Q: What does r2SCAN give for Cs6Au5H (C2/m)?
A: The volume is 45.6 Å³/atom.

Q: What does r2SCAN give for Yb3ScO6 (R-3)?
A: The volume is 13.5 Å³/atom.

Q: What does r2SCAN give for SrIrIO6 (P312)?
A: The volume is 14.3 Å³/atom.

Q: What does r²SCAN+rVV10 give for LaAuS (R-3m)?
A: The volume is 25.6 Å³/atom.

Q: What does r2SCAN give for YAuSi2 (Cmcm)?
A: The volume is 18.8 Å³/atom.

Q: What does r2SCAN give for Ti10CSb6 (P-31m)?
A: The volume is 17.6 Å³/atom.

Task: estimate the r²SCAN+U result for RbPbNpCl6 (P-31c).
Answer: volume 36.6 Å³/atom

Q: What does r2SCAN give for VCrFe6 (Pm-3)?
A: The volume is 12.2 Å³/atom.

Task: estimate the r2SCAN result for C15 LaOs2 (Fd-3m).
Answer: volume 19.2 Å³/atom
When it is measured, the volume is 19.29 Å³/atom (diffraction).

Task: estimate the r²SCAN+rVV10 result for PbHgO (P4/nmm).
Answer: volume 22.7 Å³/atom

Q: What does r²SCAN+U give for NaPuVF6 (P-31c)?
A: The volume is 14.8 Å³/atom.

Task: estimate the r2SCAN result for K2OsO2Cl4 (I4/mmm).
Answer: volume 23.7 Å³/atom
As measured, K2OsO2Cl4 (I4/mmm) has a volume of 23.76 Å³/atom (diffraction).